Calculated properties

- SiWO5 (C2/c, monoclinic): RS-DDH computed widest DOS gap near the Fermi level EF 4.433 eV, computed E_gap (HOMO-LUMO) 4.433 eV
- K2PbCr2O8 (R-3m, rhombohedral): MN15 computed widest DOS gap near the Fermi level EF 5.364 eV, computed E_gap (HOMO-LUMO) 5.364 eV
- CsLaSTe (R3m, rhombohedral), V_{Te} (q = 0), 28 atoms/cell: HSE06 (remark: doubtful: the moment doesn't fit the electron count, so bands are partly filled on this k-mesh) computed widest DOS gap near the Fermi level EF 1.575 eV, computed E_gap (HOMO-LUMO) 0.000 eV, net spin magnetisation per cell 0.750 μ_B, largest local magnetic moment (spin contribution) 0.044 μ_B
- perovskite LaInO3, Rh_{In}, sublattice concentration 1/8: PBEsol computed widest DOS gap near the Fermi level EF 1.837 eV, computed E_gap (HOMO-LUMO) 1.837 eV
- Cd2Zn4SeTe5 (P3m1, trigonal), Cd_{i} (q = 0), 36 atoms/cell: r2SCAN computed widest DOS gap near the Fermi level EF 0.455 eV, computed E_gap (HOMO-LUMO) 0.118 eV
- Cd3Zn2Te5 (Cm, monoclinic), Ga_{Cd} (site 3 of 3), sublattice concentration 1/9: LDA computed widest DOS gap near the Fermi level EF 0.398 eV, computed E_gap (HOMO-LUMO) 0.000 eV [experimental value: Zn0.40Cd0.60Te (alloy, F-43m): band gap = 1.84 eV (film, 4.5 K, exciton photoluminescence plus binding energy)]
- CsNbP2O8 (C2/m, monoclinic): HSE06 computed widest DOS gap near the Fermi level EF 4.278 eV, computed E_gap (HOMO-LUMO) 4.278 eV
- CsCl2 (I4/mmm, tetragonal), K_{Cs}, sublattice concentration 1/10: HSE06 computed widest DOS gap near the Fermi level EF 4.102 eV, computed E_gap (HOMO-LUMO) 4.102 eV